Calculated properties

When C8H9NSe (P-1) is calculated with HSE06+D3(BJ) (remark: doubtful: the cell isn't fully relaxed), the lowest Γ-point phonon frequency excluding acoustic modes (imaginary reported as negative) is 46.10 cm^-1.
When tetragonal Sr<sub>2</sub>CuFeO<sub>3</sub>Se (P4/nmm) is calculated with vdW-DF-C09, the net magnetic moment μ is 0.5 μB per atom.
We ran r2SCAN meta-GGA on orthorhombic CuO (Cmce) (+1% uniaxial strain along [100]) and found that its distance from oxygen to the furthest atom in its first coordination sphere is 1.974 angstrom and its average strain perpendicular to the loading direction is -0.571 %.
When CdI2-type SiS<sub>2</sub> (at 2 GPa) is calculated with M06-2X, the theoretical E<sub>g</sub>^dir is 5.157 eV.
When orthorhombic ZrNbCN (Pmma) (+1% biaxial strain in the (001) plane) is calculated with HISS, the N(E) within ~0.2 eV of E<sub>F</sub> is 0.168 states/eV per atom.
We ran RS-DDH on C7H11NO5 (P-1) (+2% uniaxial strain along [010]) and found that its theoretical energy band gap is 5.6 eV.
We ran r2SCAN0 on orthorhombic CO<sub>2</sub> (Pbcn) (at 6 GPa) and found that its theoretical energy band gap is 9.8 eV.
We ran DD-PBE0 on cubic Hf<sub>5</sub>SnN<sub>8</sub> (F-43m) and found that its theoretical energy band gap is 1.9 eV.
We ran r2SCAN+D3(BJ) on rhombohedral SbN<sub>9</sub> (R-3) and found that its mean atomic volume is 14 Å³ per atom.
When LaPtSbO6 (P-31m) is calculated with SevenNet-0 (machine-learned potential), the compression modulus is 107 GPa.
We ran DFT-LDA on tetragonal K<sub>2</sub>SnBr<sub>6</sub> (I4/m) (on the lattice of K2GeBr6) and found that its effective mass of electrons is 0.35 mₑ.
When pyrochlore La<sub>2</sub>Sn<sub>2</sub>O<sub>7</sub> is calculated with GW (G0W0 from r2SCAN), the theoretical E<sub>g</sub>^dir is 4.662 eV. When it is measured, the optical gap is 3.93 eV (cubic, hydrothermal powder, 13 nm crystallites, from absorption edge, UV-vis diffuse reflectance).
We ran GAM on tetragonal Ta<sub>6</sub>AgAu (P4/mmm) and found that its N(E) within ~0.4 eV of E<sub>F</sub> is 0.907 states/eV per atom.
We ran rVV10 on triclinic C<sub>38</sub>H<sub>52</sub>N<sub>2</sub>O<sub>2</sub> (P-1) and found that its theoretical E<sub>g</sub>^dir is 2.043 eV.
When orthorhombic MgCd<sub>3</sub>O<sub>4</sub> (Cmmm) (Imma order) is calculated with r2SCAN meta-GGA, the mean atomic volume is 12 Å³ per atom.
We ran DFT (PBEsol) on NiO (R-3m) and found that its mean atomic volume is 9 Å³ per atom. In experiments on NiO (Fm-3m), the volume is 9.12 Å³/atom (diffraction).
We ran optPBE-vdW on rhombohedral Pb<sub>2</sub>SSe (R3m) and found that its formation enthalpy is -0.6 eV atom⁻¹.
We ran DFT (PBEsol) on ScZr5 (Cm) (remark: without LO-TO splitting) and found that its highest optical phonon frequency at Γ is 215 cm^-1.
When EuPtAl2 (R3m) is calculated with DFT (PBEsol) (remark: doubtful), the N(E) within ~0.2 eV of E<sub>F</sub> is 1.447 states/eV per atom.
We ran r2SCAN meta-GGA on Mg2ZnCdSeTe3 (Pm) and found that its hole effective mass m<sub>h</sub>* harmonically averaged over directions is 0.443 mₑ.
When Ta2WVS8 (Imm2) (at 1 GPa) is calculated with DFT-LDA, the N(E) within ~0.4 eV of E<sub>F</sub> is 0.562 states/eV per atom.
We ran HSE06 hybrid DFT on monoclinic Na<sub>2</sub>CO<sub>3</sub> (P2<sub>1</sub>/m) and found that its theoretical E<sub>g</sub>^dir is 6.115 eV.
We ran DFT (PBEsol) on SbAsTe3 (Pm) (Pm order with 67% unlike pairs) and found that its total energy with respect to the P21/m-ordered phase is 3.361 meV/atom.
When rhombohedral Zr<sub>2</sub>AuGa<sub>3</sub> (R-3m) is calculated with MGGAC, the N(E) within ~0.2 eV of E<sub>F</sub> is 0.483 states/eV per atom.
When hexagonal Y<sub>3</sub>CoAl<sub>3</sub>Si<sub>2</sub> (P-62m) is calculated with HSE06 hybrid DFT, the compression modulus is 102 GPa.
We ran HSE06 hybrid DFT on tetragonal Mn<sub>2</sub>Fe<sub>5</sub>Pd (P4mm) and found that its theoretical energy band gap is 0.0 eV.
When Cr3Si-type Mo<sub>3</sub>Pt (+2% biaxial strain in the (001) plane) is calculated with DFT (PBEsol), the mean atomic volume is 16 Å³ per atom. In experiments on unstrained Mo3Pt (Pm-3n), the volume is 15.50 Å³/atom (diffraction).
When HfMn3Ga8 (P3m1) is calculated with rSCAN, the N(E) within ~0.4 eV of E<sub>F</sub> is 0.395 states/eV per atom, the spin polarization near the Fermi level is -10.48 % and the highest spin moment of any atom is 3.958 μB.
We ran mBEEF on orthorhombic C<sub>8</sub>H<sub>4</sub>Cr<sub>2</sub>Te<sub>8</sub>P<sub>2</sub> (Cmce) and found that its hole effective mass m<sub>h</sub>* harmonically averaged over directions is 2.144 mₑ.
We ran r2SCAN meta-GGA on tetragonal Cu<sub>2</sub>GeAs<sub>2</sub> (I-42d) and found that its optical reflectivity at a wavelength of 589 nm is 49.61 %, its refractive index at a wavelength of 589 nm is 4.968, its imaginary refractive index (589 nm) is 1.955, its refractive index at a wavelength of 193 nm is 1.602 and its imaginary refractive index (193 nm) is 2.412.
When orthorhombic Y<sub>5</sub>N<sub>3</sub>O<sub>3</sub> (Pmm2) is calculated with GW (G0W0 from r2SCAN), the theoretical energy band gap is 3.2 eV.
When hexagonal LaFCl<sub>2</sub> (P6<sub>3</sub>/mmc) is calculated with DFT-LDA, the theoretical E<sub>g</sub>^dir is 4.209 eV.